| compound | symmetry | system | measured | theory | remark | calculated electronic band gap [eV] |
|---|---|---|---|---|---|---|
| GeTaY (100) | P4/nmm | 8.0-Å-thick slab | - | HSE06 | - | 0.00 |
| NpOs$_2$Si$_2$ | I4/mmm | - | - | HISS | - | 0.00 |
| GeNiZr (100) | Pnma | 13.0-Å-thick slab | - | HSE06 | - | 0.00 |
| AuCu (110) | Pm$\bar{3}$m | 8.6-Å-thick slab | - | HSE06 | - | 0.00 |
| germanium monoselenide | Amm2 | - | GeSe (orthorhombic distorted rocksalt, Pnma): band gap 1.1 eV | r²SCAN+rVV10 | - | 0.00 |
| aluminum arsenide (110) | - | 8.0-Å-thick slab | bulk AlAs (F-43m): band gap 2.17 eV (298 K) | PBEsol | - | 1.05 |
| Zr4MnRh3 | P4/mmm | (110) surface, 9.1 Å film | - | HSE06 | - | 0.00 |
| Co$_2$FeNi$_2$ | Cm | - | - | r²SCAN | - | 0.00 |
| MoS$_3$SeW | Cm | nanosheet, thickness of 3 layers | - | EV93 | - | 0.57 |
| AuGdSn (10$\bar{1}$0) | P6$_3$mc | 12.1-Å-thick slab | - | HISS | - | 0.00 |
| cesium tetrahydroborate | - | (001)-cut slab, ≈14-Å-thick layer with the outermost H substituted by F, indices in the ordered crystal's lattice basis | - | HISS | - | 6.90 |
| AlMn$_2$Ta | Fm$\bar{3}$m | - | - | PBEsol+DMFT | - | 0.00 |
| SSe$_2$Zn$_3$ | Cc | - | - | M06 | - | 3.10 |
| BiDyO$_8$V$_2$ | I$\bar{4}$m2 | - | BiDyO8V2 (alloy, I41/amd): band gap 2.66 eV (diffuse reflectance) | TASK | doubtful: the gap is so narrow that the bands may be crossed or inverted | 0.12 |
| Co$_6$Si$_4$Ti | P$\bar{6}$m2 | - | - | r²SCAN | - | 0.00 |
| orthorhombic perovskite CoF$_3$Na (100) | - | 8.4-Å-thick slab | - | HSEsol | not the ground state | 4.54 |
| Si2CGe | Cm | (010) surface, 10.0 Å film | - | r²SCAN+rVV10 | - | 0.59 |
| FeGa$_2$Y$_8$ | C2/m | - | - | SG4 | - | 0.00 |
| CuPd$_8$ | - | (110)-cut slab, film thickness ~12 Å, {100}-oriented with respect to the parent cubic axes | - | HSE06 | - | 0.00 |
| CaF$_6$Mn | C2/m | - | - | PBEsol | - | 2.40 |
| Ga$_3$In$_3$Pt$_2$Zr$_8$ | I4/mmm | - | - | r²SCAN+D3(BJ)+SOC | - | 0.00 |
| GaInS$_3$ | Cc | - | GaInS3 (P61): band gap 2.73 eV (imaging spectroscopic ellipsometry) | HSE06 | - | 2.53 |
| BaFeO$_5$Sr$_2$ (010) | Immm | 8.8-Å-thick slab | - | HSE06 | - | 0.00 |
| Au$_2$InZn$_2$ (100) | P4/mbm | 11.7-Å-thick slab | - | SG4 | - | 0.00 |
| GeScTb | - | (001)-cut slab, roughly 8 Å in thickness, outermost Tb sites occupied by Lu | - | HSE12 | - | 0.00 |
| thorium monocarbide | - | (001)-cut slab, roughly 8 Å in thickness, outermost Th sites occupied by Zr | - | HSE06 | - | 0.00 |
| Co2FeGe | Pm-3m | - | - | PBEsol | - | 0.00 |
| CN$_5$Nb$_2$Ti$_4$ | C2/m | - | - | HSEsol | - | 0.00 |
| SiSe2 | P-4m2 | sheet, 1 layer | bulk SiSe2 (phase not stated): band gap 2.4 eV | HSE06+D3 | - | 2.07 |
| Co$_2$Ni$_2$Ru$_3$ (010) | Cm | 6.4-Å-thick slab | - | PBEsol | - | 0.00 |
| Cd$_6$HgS$_6$Te$_2$Zn | P1 | - | - | HSE06 | - | 1.07 |
| InPd$_2$Sr | R$\bar{3}$m | - | - | HSE12s+SOC | - | 0.00 |